rVV10 run on C16H8N2 in P-1, at 1 GPa finished: cell volume per atom = 10 Å³ per atom [experiment: C16H8N2 (P-1) at ambient pressure: volume 10.40 Å³/atom (293 K, diffraction)]